Calculated properties

InAl2As3 [Cmc21] by HSE06 -> computed widest gap in the density of states around EF 2.040 eV, computed energy separation between the highest filled and lowest empty states 2.040 eV
triclinic Hf2TiPd2Ni2Sb4 [P1, No. 1], Cu atom occupying a Ni lattice site (site 1 of 2), 1/6 substitution by PET-OMat-S (machine-learned potential) -> substitution energy E_sub 0.70 eV
monoclinic BaV3O8 [P21/m, No. 11], La atom occupying a Ba lattice site, 1/4 substitution by r2SCAN -> net spin magnetization integrated over the cell 5 μB, maximum site-projected spin moment 0.870 μB
Li2RaGeTe3Se [Cm] by PBE0-1/3 (remark: doubtful: it includes the strain energy of another functional's geometry) -> mixing energy relative to Li2RaGeSe4 and Li2RaGeTe4 in the I-42m structure 9.944 meV atom⁻¹
monoclinic Cd2HgTe3 [Cm, No. 8], neutral Cd vacancy defect (site 2 of 4), supercell size: 36 atoms by HSE06 -> computed widest gap in the density of states around EF 0.945 eV
TaOI2 [C2/m] by rVV10 -> cell volume per atom 27.4 Å3/atom [observed: volume = 26.61 Å³/atom (293 K, diffraction)]
tetragonal AlPd11Sn4 [P4/mmm, No. 123], middle pair by SG4 -> computed energy separation between the highest filled and lowest empty states 0.000 eV
monoclinic Ge4SSe3 [P21/m, No. 11], 2D sheet, 2 monolayers by r2SCAN+rVV10 (remark: doubtful) -> effective mass of electrons 0.34 m0